Calculated properties

Ga$_{6}$N$_{3}$P$_{2}$As in Pm, no. 6, neutral vacant N site (Va$_\text{N}$) (site 1 of 3), 24-site supercell, all Δμ = 0 relative to the elemental phases / r2SCAN+D3(BJ) / formation energy 2.6 eV
Sc$_{3}$CuZn$_{3}$Si$_{2}$ in P-62m, no. 189, (10-10) surface, 16.6 Å thick film / HSE06 / density of states within about 0.2 eV of the Fermi level 0.315 states/eV per atom
SrYF$_{5}$ in C2/c, no. 15, Ti incorporated on the Y sublattice (Ti$_\text{Y}$), 1 out of 4 / PET-OMat-S (machine-learned potential) / substitution energy 3.9 eV
α-MgCl$_{2}$ / HSE06+D3 / volume 23 Å³/atom [measured: volume 21.88 Å³/atom (diffraction)]
LaCo$_{2}$Zn$_{5}$ in Immm, no. 71 / SevenNet-l3i5 (machine-learned potential) / formation energy -0.2 eV/atom
Ta$_{2}$MoN$_{3}$ in Pmc2$_{1}$, no. 26 / HISS / density of states within about 0.4 eV of the Fermi level 0.321 states/eV per atom
Pt$_{4}$Pd$_{5}$Zn$_{4}$ in I4/m, no. 87, (110) surface, 20.5 Å thick film / HISS (remark: doubtful: it includes the strain energy of another functional's geometry) / surface energy 1.8 J/m2
La5As4Sb in Immm, neutral Sb vacancy, 50-atom cell / r2SCAN+SOC / density of states within about 0.4 eV of the Fermi level 0.202 states/eV per atom
MoNb$_3$CN$_2$ (100) in Immm, slab thickness = 4.4 Å / HISS (remark: doubtful) / density of states within about 0.2 eV of the Fermi level 0.246 states/eV per atom
NiAuAgIn$_{2}$ in P3m1, no. 156, neutral vacant In site (Va$_\text{In}$) (next to 3 Ag, 3 Au, 3 In and 2 Ni), 30-atom simulation cell / HSE06 / density of states within about 0.4 eV of the Fermi level 0.369 states/eV per atom
SnSiGe$_{2}$ in P-4m2, no. 115, Al incorporated on the Si sublattice (Al$_\text{Si}$) (site 1 of 2), 1 out of 8 / HSE06 (remark: doubtful: it includes the strain energy of another functional's geometry) / substitution energy 0.3 eV
Sr$_{3}$Mg$_{2}$Au$_{3}$Sn in Amm2, no. 38, (010) surface, 6.7 Å thick film / r2SCAN+SOC / work function 2.7 eV
ScPdNiGa in F-43m, no. 216, (110) surface, 4.3 Å thick film / r2SCAN / mean distance to the nearest neighbour 2.499 Å / distance between the film's outermost nuclei 2.467 Å / shortest distance between two atoms 2.447 Å
MgNi$_{2}$IrO$_{6}$ in R3, no. 146, neutral Ar interstitial defect (Ar$_\text{i}$), 40-atom simulation cell / r2SCAN+rVV10 (remark: doubtful) / computed gap between filled and empty levels 0.000 eV
InSn in Pmmn, no. 59, (001) surface, 13.4 Å thick film / HSE06 / computed band gap 0.0 eV [measured: bulk InSn (phase not stated): band gap 0 eV (a metal, no gap)]
Ti3Mo2Pt in Cmmm, (010) surface, 19.9 Å film / EAM (force field) / surface energy 1.7 J/m2
MgRuNiAl in F-43m, (110) surface, 12.6 Å film / r2SCAN+rVV10 (remark: doubtful) / density of states within about 0.2 eV of the Fermi level 0.591 states/eV per atom
ZrTi$_{2}$Ni$_{4}$Si$_{4}$ in Immm, no. 71 / PBEsol / volume 13 Å³/atom
hexagonal Co$_{3}$N, Br incorporated on the N sublattice (Br$_\text{N}$), 1 out of 6 / HSE06 (remark: doubtful: the cell isn't fully relaxed) / substitution energy 1.3 eV
PdNi4In in F-43m, Sn substituting for In, 1 in 4 / PBEsol / density of states within about 0.4 eV of the Fermi level 1.145 states/eV per atom
Cs3GaF6 in R-3, Cl substituting for F, 1 in 24 / PBE0 / computed widest gap near the Fermi level 7.665 eV / computed gap between filled and empty levels 7.665 eV
Au$_{2}$SbTe in R-3m, no. 166 / MACE-MPA-0 (machine-learned potential) / formation energy -0.1 eV/atom
Co$_{2}$NiAl$_{3}$ in P4/mmm, no. 123, neutral N interstitial defect (N$_\text{i}$), 24-atom simulation cell / SCAN / density of states within about 0.4 eV of the Fermi level 0.449 states/eV per atom
Mg3AlB8 in P6/mmm, neutral Al-on-Mg antisite (site 1 of 2), 48-atom cell / r2SCAN+D4 / density of states within about 0.4 eV of the Fermi level 0.160 states/eV per atom
Ti$_{2}$Mo$_{6}$CN$_{3}$ in C2, no. 5, neutral vacant Mo site (Va$_\text{Mo}$) (next to 3 N), 36-site supercell, all Δμ = 0 relative to the elemental phases / MS-PBEl (remark: doubtful: it includes the strain energy of another functional's geometry) / formation energy 2.6 eV
In$_{4}$AlP$_{4}$Sb in Imm2, no. 44 / PET-OMat-S (machine-learned potential) / elastic Debye temperature 272.6 K
SrIrRh$_{2}$Ga$_{4}$ in R-3m, no. 166 / PBEsol / bulk modulus 99 GPa
ScNi$_{2}$Sb in Fm-3m, no. 225 / PBEsol / formation energy -0.6 eV/atom
orthorhombic Ba2SiO4 in Pnma, Cr substituting for Si, 1 in 4 / PBEsol / net spin moment of the cell 2 μB / largest spin moment on one atom 1.459 μB
Ba$_{2}$IrZnN in P4/mmm, no. 123 / optPBE-vdW / density of states within about 0.4 eV of the Fermi level 0.547 states/eV per atom
Ga$_{8}$BiSe$_{7}$ in P-3m1, no. 164, mid pair / r2SCAN+D3(BJ)-ATM (remark: doubtful: the cell, or its vacuum, may be too small for this result) / interaction energy of the pair (negative for attraction) -0.158 eV
ScHfIrPd in F-43m, no. 216, (110) surface, 11.5 Å thick film / HISS+SOC (remark: doubtful: it includes the strain energy of another functional's geometry) / surface energy 1.6 J/m2